r2SCAN gives O3SrTi in R-3 a static k value of 16.6. When O3SrTi (cubic, Pm-3m) is measured, the static permittivity is 310.
vdW-DF2 gives CsNdO2 in R-3m (remark: doubtful: the run may have ended in a false, metastable or unconverged electronic or spin state) a V/N of 21.4 Å³/atom. Experiment gives CsNdO2 (P63/mmc) a volume of 20.03 Å³/atom (diffraction).